Computed values

crystal; space group; method; remark; result; expt.
rhombohedral vanadium trioxide; -; PBE+U; -; "vL 8.09 km s⁻¹; vT 4.27 km s⁻¹; T_Debye 649 K"; longitudinal speed of sound 7.517 km/s (α-Al2O3 type (trigonal), single crystal, 273 K, Hill average, ultrasonic pulse), transverse speed of sound 4.058 km/s (α-Al2O3 type (trigonal), single crystal, 273 K, Hill average, ultrasonic pulse), Debye temperature 621.3 K (α-Al2O3 type (trigonal), single crystal, 273 K, from elastic constants, from Hill average moduli, ultrasonic pulse)
villiaumite (sodium fluoride); -; vdW-DF-cx; without LO-TO splitting; highest-frequency Γ mode without LO–TO splitting 238 cm^-1; highest zone-centre phonon 250.5 cm⁻¹
Cr2O3; R-3c; DFT-HSE06; -; compression modulus 239 GPa; bulk modulus 224 GPa (corundum)
rhombohedral perovskite caesium germanium iodide; -; B3LYP; it relaxed far from the starting structure; ΔEf -0.9 eV atom⁻¹; -
rock-salt NaBr; Fm-3m; vdW-DF2; -; ΔEf -1.7 eV atom⁻¹; formation enthalpy -361.7 kJ/mol (298 K)
orthorhombic germanium disulphide; -; vdW-DF-cx; -; "lattice parameter a 11.754 Å; b-axis lattice constant 22.509 Å; c-axis lattice parameter 6.881 Å"; a = 11.66, b = 22.34, c = 6.86 Å (diffraction, on the paper's own axes)
AgI (silver monoiodide); F-43m; RPBE; -; lattice parameter a 6.792 Å; a = 6.47 Å (cF8)
BaMnF4 (barium manganese tetrafluoride); Cmc2_1; PBE+D3; -; compression modulus 54 GPa; -